At the r²SCAN level, Sc5SbSe5 (C2/m) shows a B0 of 69 GPa.
According to r²SCAN, La2SiP (C2/m) has a B0 of 61 GPa.
According to r²SCAN, PbTi3N (Cmcm) has a B0 of 132 GPa.
At the r²SCAN level, OsRa3O7 (P4/mbm) shows a B0 of 77 GPa.
According to r²SCAN, CrScC2 (P63/mmc) has a B0 of 190 GPa.
At the r²SCAN level, lead chromate oxide (C2/m) shows a B0 of 41 GPa.
At the r²SCAN level, ZrHf2N4 (C2/m) shows a B0 of 202 GPa.
According to r2SCAN+rVV10, HoCsTe2 (P63/mmc) has a B0 of 32 GPa.
According to r2SCAN+rVV10, BiPbGa (I4mm) has a B0 of 48 GPa.
According to r²SCAN, Pd5Al2 (Cccm) has a B0 of 169 GPa.
According to PBEsol, YBCO (Ba2YCu3O7) has a B0 of 132 GPa. In experiments on it, the bulk modulus is 114.8 GPa (single crystal, high-pressure X-ray diffraction).
At the r²SCAN level, Zr8N5 (P-4m2) shows a B0 of 193 GPa.
At the r²SCAN level, In8Ba8O19 (Cm) shows a B0 of 96 GPa.
At the r²SCAN level, Al3Mn (Pm-3m) shows a B0 of 93 GPa.
At the r²SCAN level, Al4CdAs4S (Imm2) shows a B0 of 72 GPa.
According to r²SCAN, neodymium metaborate (C2/c) has a B0 of 136 GPa.
According to r²SCAN, Mg6Ge2Si (Immm) has a B0 of 57 GPa.
At the r2SCAN+rVV10 level, Sn2CuLi2 (I41/amd) shows a B0 of 56 GPa.
According to r²SCAN, Bi2Ca4O9 (P-3c1) has a B0 of 110 GPa.
According to r2SCAN+U, V3Ti2Li5O10 (P-1) has a B0 of 131 GPa.
At the PBEsol level, AgOs2Pr5 (I4/mcm) shows a B0 of 55 GPa.
According to r²SCAN, Rh6NbZr (P63/mmc) has a B0 of 252 GPa.
At the r2SCAN+rVV10 level, protactinium monocarbide (Fm-3m) shows a B0 of 182 GPa.
According to r²SCAN, Ca2ZnGa3 (Cm) has a B0 of 56 GPa.